First-principles data

At the r2SCAN level, Al3 Ni1 Th1 (I4mm, #107) shows an incompressibility of 111 GPa. According to r2SCAN, FeTaO4 (P2/c) has an incompressibility of 208 GPa. At the r2SCAN+rVV10 level, Bi1 Cl1 Te1 (P63mc, #186) shows an incompressibility of 24 GPa. Measurements on it find a bulk modulus of 29 GPa (hexagonal layered low-pressure phase, high-pressure powder XRD). According to PBE, AlB2-type HoB2 has an incompressibility of 170 GPa. According to r2SCAN+rVV10, Al2 Cl1 F1 O2 (P21/m, #11) has an incompressibility of 56 GPa. At the r2SCAN level, Ba1 N2 Zr1 (P4/nmm, #129) shows an incompressibility of 108 GPa. According to r2SCAN, Ba1 Cs2 O6 Xe1 (Fm-3m, #225) has an incompressibility of 67 GPa. At the r2SCAN+rVV10 level, As3 Rb1 Zn4 (P4/mmm, #123) shows an incompressibility of 41 GPa. At the r2SCAN level, Au2 Nb1 Sc1 Zr2 (P4/mmm, #123) shows an incompressibility of 123 GPa. At the PBE level, Ga2 Ni1 Tb1 (Cmcm, #63) shows an incompressibility of 92 GPa. At the r2SCAN level, C1 Ga1 Hf1 Nb1 (R-3m, #166) shows an incompressibility of 166 GPa. According to r2SCAN+U, cubic perovskite SrMnO3 has an incompressibility of 189 GPa. Experiment gives SrMnO3 (4-layer polytype, P63/mmc) a bulk modulus of 136 GPa (powder, compression in nitrogen medium to 40 GPa). At the r2SCAN level, As2 S2 Sc3 Ti1 (P4/mmm, #123) shows an incompressibility of 96 GPa. At the r2SCAN+rVV10 level, Cl2 O4 Sr1 (Ccce, #68) shows an incompressibility of 33 GPa. At the r2SCAN level, Be1 Fe1 Mn1 Si1 (I-4m2, #119) shows an incompressibility of 182 GPa. At the r2SCAN+rVV10 level, CuZn2AlSe4 (I-4) shows an incompressibility of 71 GPa.